When a (111)-oriented surface of Ti3Te in Pm-3m, no. 221 (11.8 Å thick) is calculated with r2SCAN meta-GGA, the calculated band-gap energy is 0.00 eV.

In experiments on Cs2AgFeCl6 (Fm-3m), the band gap is 1.55 eV. When Cs2AgFeCl6 in Fm-3m is calculated with HSEsol (remark: not the ground state), the calculated band-gap energy is 1.85 eV.

We ran r2SCAN+rVV10 on BaNiSn2 in R-3m, no. 166 and found that its calculated band-gap energy is 0.00 eV.

When Ti2ZnN in Cmcm, no. 63 is calculated with MS-B86bl, the calculated band-gap energy is 0.00 eV.

When a (010)-oriented surface of PdNi2B in Cmcm, no. 63 (8.3 Å thick) is calculated with HSE03, the calculated band-gap energy is 0.00 eV.

We ran HSE12s on a (101)-oriented surface of Ca5Mg4Y in P4/mmm, no. 123 (7.6 Å thick) and found that its calculated band-gap energy is 0.00 eV.

When a (100) thin film of LaIr2Al2 (approximately 8 Å thick, indexed in the unit cell of the ordered structure) is calculated with HSE06 hybrid DFT, the calculated band-gap energy is 0.00 eV.

When Ti3Ir2NiInAl2 in Amm2, no. 38 is calculated with HSE12s, the calculated band-gap energy is 0.00 eV.

When a (100)-oriented surface of BeHg2Te3 in Cmc2_1, no. 36 (13.1 Å thick) is calculated with HSE06 hybrid DFT, the calculated band-gap energy is 1.80 eV.

When L21 ScPt2In is calculated with GGA-PBEsol, the calculated band-gap energy is 0.00 eV.

We ran OFR2 on CdBiSb in P3m1, no. 156 and found that its calculated band-gap energy is 0.00 eV.

We ran sX-LDA on InSiTe3 in P-31m and found that its calculated band-gap energy is 0.71 eV.

When Cu3AgO4 in Pmmm, no. 47 is calculated with HISS (remark: doubtful: a missing or small moment may come from starting with too little spin, or none), the calculated band-gap energy is 0.00 eV.

When a (100)-oriented surface of TiAu4 in I4/m, no. 87 (12.9 Å thick) is calculated with HSE06 hybrid DFT, the calculated band-gap energy is 0.00 eV.

When a (110)-oriented surface of Hf2RhZn in P4/mmm, no. 123 (7.0 Å thick) is calculated with HSE06 hybrid DFT, the calculated band-gap energy is 0.00 eV.

When NbSn2PtTe4Se4 in P2/m, no. 10 is calculated with r2SCAN+D3(BJ), the calculated band-gap energy is 0.00 eV.